triclinic C16H26FeSe2Si2 (space group P-1, triclinic) by r²SCAN+rVV10 -> volume 10 Å3/atom [lab value: volume 10.76 Å³/atom (200 K, diffraction)]